β-K2SO4-type Tl2SeO4: theory against experiment

Density
- calculated, r²SCAN: 6.92 g/cm³
- calculated, HSE: 6.45 g/cm³
- calculated, r2SCAN+rVV10: 7.23 g/cm³
- measured: 6.875 g/cm³
- measured: 6.88 g/cm³ (orthorhombic)

Volume
- calculated, r2SCAN+rVV10: 18.09 Å³/atom
- calculated, r2SCAN+D4: 18.43 Å³/atom
- calculated, vdW-DF2: 20.76 Å³/atom
- calculated, rev-vdW-DF2: 18.87 Å³/atom
- calculated, rVV10: 18.9 Å³/atom
- calculated, r²SCAN: 18.91 Å³/atom
- calculated, vdW-DF3-opt2: 18.63 Å³/atom
- calculated, optB86b-vdW: 18.68 Å³/atom
- calculated, optB88-vdW: 18.91 Å³/atom
- calculated, r2SCANh: 18.99 Å³/atom
- calculated, vdW-DF-cx: 18.49 Å³/atom
- calculated, SCAN: 18.59 Å³/atom
- calculated, HSE: 20.28 Å³/atom
- calculated, LAK: 19.43 Å³/atom
- measured: 18.84 Å³/atom (291 K, diffraction)
- measured: 18.91 Å³/atom (diffraction)

Formation energy
- calculated, r2SCANh: -0.9 eV/atom
- calculated, vdW-DF-cx: -0.832 eV/atom
- calculated, SCAN: -0.897 eV/atom
- calculated, r2SCAN, corrected for spin-orbit coupling: -0.853 eV/atom
- calculated, r2SCAN+D4: -0.968 eV/atom
- calculated, vdW-DF2: -0.936 eV/atom
- calculated, optB88-vdW: -0.919 eV/atom
- calculated, r2SCAN+rVV10: -0.933 eV/atom
- calculated, optB86b-vdW: -0.882 eV/atom
- calculated, HSE: -0.818 eV/atom
- calculated, vdW-DF3-opt2: -0.893 eV/atom
- calculated, r²SCAN: -0.908 eV/atom
- calculated, rev-vdW-DF2: -0.874 eV/atom
- calculated, LAK: -1.028 eV/atom
- measured: -635.8 kJ/mol, or -0.9414 eV/atom (formation enthalpy, 298.15 K, solubility measurements)
- measured: -151 kcal/mol, or -0.935 eV/atom (formation enthalpy, 298 K)